Computed values

When Mg3As2 (Pn-3m) (+0.8% biaxial strain in the (001) plane) is calculated with r2SCAN meta-GGA, the energy relative to the unstrained cell is 1.064 meV/atom and the mean in-plane stress, positive in tension is 0.900 GPa.

When a sheet of WTaTe4 (-0.75% biaxial strain in its plane) is calculated with MACE-MPA-0 (machine-learned potential), the energy relative to the unstrained cell is 1.249 meV/atom and the mean in-plane stress, positive in tension is -0.711 N/m.

We ran PBE+D3(BJ) on In2SeS (R3m) and found that its lattice constant a is 3.949 Å, its lattice constant c is 24.43 Å, its density is 5.143 g/cm³ and its mean distance to the nearest neighbour is 2.592 Å.

We ran DFT-LDA on a 2D form of Al4Te2SeS (remark: doubtful: it includes the strain energy of another functional's geometry) and found that its energy of formation is -0.49 eV/atom.

We ran DFT (PBEsol) on SnSi5C6 (P3m1) (-2.4% biaxial strain in the (10-10) plane) and found that its mean electron mass is 0.39 m_e.

We ran BLYP on Pb2SSe (P4/mmm) and found that its energy relative to the R-3m structure is 10.10 meV/atom.

When the potassium zinc sulfide K6ZnS4 (P63mc) is calculated with PET-OMAD-S (machine-learned potential), the volume is 28.0 Å³/atom.

We ran DFT (PBEsol) on the lithium telluride Li2Te (Fm-3m) (at 4 GPa) and found that its volume is 19.9 Å³/atom. Experiment gives Li2Te (Fm-3m) at ambient pressure a volume of 22.93 Å³/atom (diffraction).

We ran SevenNet-0 (machine-learned potential) on the cobalt hafnium silicide Co4Hf4Si7 (I4/mmm) (+1% biaxial strain in the (001) plane) and found that its energy relative to the unstrained cell is 2.768 meV/atom and its mean in-plane stress, positive in tension is 3.119 GPa.

We ran rSCAN on a 2D form of GeSb2Te4 (remark: doubtful) and found that its electron affinity is 4.21 eV.

When the magnesium mercury oxide MgHgO2 (P3m1) is calculated with PBEsol0, the calculated smallest direct gap is 1.493 eV.

We ran CHGNet 0.3.0 (machine-learned potential) on WSiO4 (P-421m) (remark: without LO-TO splitting) and found that its top optical phonon is 869 cm-1.

When the barium lead niobium oxide BaPbNb2O6 (P4/mmm) is calculated with DFT-LDA, the energy of formation is -2.88 eV/atom.

We ran GW (G0W0 from PBEsol) on the lead titanium tin oxide Pb2TiSnO6 (Pmm2) (at 8 GPa) and found that its calculated band gap is 3.93 eV.

When HgCd3S3Se (P3m1) is calculated with HSE06 hybrid DFT, the calculated smallest direct gap is 1.340 eV.

We ran DFT (PBEsol) on the hafnium niobium oxide HfNbO4 (P21/c) and found that its density is 7.719 g/cm³, its mean distance to the nearest neighbour is 2.038 Å, its lattice constant a is 5.712 Å, its lattice constant b is 4.797 Å, its lattice constant c is 5.770 Å and its β of the conventional cell is 114.1 °.

When the tungsten molybdenum silicide W2MoSi6 (C222) is calculated with HSE06 hybrid DFT, the calculated smallest direct gap is 1.016 eV.

When CuAu-type PtNi (spins ferromagnetic) is calculated with DFT (PBEsol), the energy of formation is -0.09 eV/atom. As measured, Pt0.5Ni0.5 (alloy, Fm-3m) has a formation enthalpy of -9.264 kJ/mol (298 K, solid solution, from solid Pt and Ni).

When a 2D form of Sn2CO2 (+6% biaxial strain in its plane) is calculated with WC, the electron affinity is 6.25 eV.

When the molybdenum iron boride MoFeB2 (Pmc21) (+2% biaxial strain in the (100) plane) is calculated with DFT (PBEsol), the longest distance from Mo to its first shell of neighbours is 2.377 Å and the strain normal to the (100) plane is -1.456 %.

When a 2D form of SnGeSeTe (+0.8% uniaxial strain in its plane, at right angles to a shortest lattice vector) is calculated with DFT (PBE) (remark: doubtful), the ionization energy is 3.89 eV.

When the cesium thallium hydride CsTlH2 (R-3m) is calculated with DFT-LDA, the density of states within about 0.2 eV of the Fermi level is 0.184 states/eV per atom and the mean Fermi velocity is 6.170 10⁵ m/s.

We ran GFN1-xTB (tight binding) on In4PAs2Sb (P3m1) and found that its volume is 29.1 Å³/atom.

When In2ClBr (P4/mmm) is calculated with DFT (PBE), the calculated band gap is 1.13 eV.

We ran DFT (PBE) on Cd4SSeTe2 (Pm) (-0.5% uniaxial strain along [010]) and found that its longest distance from Te to its first shell of neighbours is 2.858 Å and its mean transverse strain is 0.164 %.

We ran MACE-MPA-0 (machine-learned potential) on SnGe6Pb (Pm) (-2% biaxial strain in the (100) plane) and found that its energy relative to the unstrained cell is 7.406 meV/atom and its mean in-plane stress, positive in tension is -2.287 GPa.

We ran PBE+D3 on Zn5Mg3S4Se4 (Pm) (+1.5% uniaxial strain along [010]) and found that its mean electron mass is 0.16 m_e.

When In3PAsSb (P3m1) is calculated with DFT (PBEsol) (remark: doubtful: it includes the strain energy of another functional's geometry), the energy of formation is -0.12 eV/atom.

We ran vdW-DF-cx on the tin germanide Sn3Ge5 (P3m1) and found that its volume is 27.7 Å³/atom.

We ran r2SCAN meta-GGA on the yttrium gallium aluminum nitride YGaAl2N4 (P-42m) and found that its calculated smallest direct gap is 3.000 eV.

We ran DFT-LDA on CoPdNi intermetallic (P3m1) and found that its density of states within about 0.2 eV of the Fermi level is 1.298 states/eV per atom, its mean Fermi velocity is 2.877 10⁵ m/s, its spin polarisation near the Fermi level is -71.35 % and its largest spin moment on one atom is 1.828 μB.

We ran DFT (PBEsol) on a 2D form of indium selenide InSe and found that its calculated smallest direct gap is 2.050 eV.